First-principles data

Crystal	Symmetry	Case	lab value	Method	Remark	Result
YSc$_{5}$N$_{6}$	C2/m	-	-	PET-OMat-S (machine-learned potential)	-	shear modulus (Hill average) 141.2 GPa; Young's modulus (Hill average) 337.1 GPa; Poisson's ratio (Hill average) 0.194; longitudinal speed of sound in a polycrystal 9.033 km/s; transverse speed of sound in a polycrystal 5.566 km/s; elastic Debye temperature 796.9 K
α-cristobalite-like CO2	P41212	(001) surface, 5.6 Å film	-	PBEsol	-	mean distance to the nearest neighbour 1.308 Å; distance between the film's outermost nuclei 5.513 Å; shortest distance between two atoms 1.186 Å
ordered Hf$_{0.5}$Ti$_{0.5}$C	R-3m	(11-20) surface plane, 4.8-Å-thick slab	-	MACE-MPA-0 (machine-learned potential)	-	surface energy 3.3 J/m2
rutile GeO2	P42/mnm	(001) surface, 7.2 Å film	-	PBEsol	-	electron affinity 6.4 eV
CsTiICl$_{2}$	P4/mmm	-	-	PBEsol	doubtful: the cell and its end members may not have kept one structure	energy of mixing from CsTiCl3 and CsTiI3 in the Pm-3m structure 44.36 meV/atom
Mg$_{2}$SnZnO$_{4}$	I4mm	(110) surface plane, 8.7-Å-thick slab	-	PBEsol	-	mean distance to the nearest neighbour 2.003 Å; distance between the film's outermost nuclei 8.414 Å; shortest distance between two atoms 1.891 Å
tetragonal strontium titanate	-	-	band gap 3.25 eV (perovskite, single crystal, 8 K, time-gated photoluminescence)	PBE	-	calculated band gap 2.0 eV
zinc-blende GaSb	F-43m	-	-	WC	-	volume 29 Å³/atom